Computed values

With PBE, we obtain for Na3(SO4)Br in R3m a crystal density of 2.46 g/cm³, an energy above the lowest-energy combination of other phases of 44 meV atom⁻¹ and a cohesive energy (E_coh) of 3.95 eV atom⁻¹.
With r2SCAN, we obtain for NdHg5As2 in P4/nmm (spin polarization neglected) a crystal density of 10.82 g/cm³ and a total density of states (TDOS) at EF of 0.302 per eV per atom.
Calculations on 2H-niobium diselenide with r2SCAN+rVV10 (remark: the magnetic order is undecided) yield a largest atomic magnetic moment of 0.52 μ_B, a magnetisation μ0M of 0.15 T, a magnitude of the spin polarisation of the Fermi-level density of states of 62 % and an energy gain of the FM state over the most stable alternative spin configuration of 2 meV per magnetic atom.
With HSE06, we obtain for Rb2MnF5 in P4/mmm a computed lowest direct bandgap of 4.10 eV.
With HSE06, we obtain for SrZn2Sb2 in P-3m1 a computed bandgap of 0.34 eV. Experimentally, it has a band gap of 0.27 eV (polycrystal, thermal gap from the Seebeck maximum).
With r2SCAN, we obtain for ScNi2As2 in I4/mmm a net spin moment of 0.00 μB per atom.
Calculations on CsH in P63/mmc with HSE06 yield a computed lowest direct bandgap of 3.99 eV. Experiment gives CsH (Fm-3m) a band gap of 4.4 eV (at zero pressure).
Calculations on Na2Sc2Sb2O in I4/mmm with r2SCAN+rVV10 yield a rigidity modulus of 42 GPa and a Young's modulus (Y) of 105 GPa.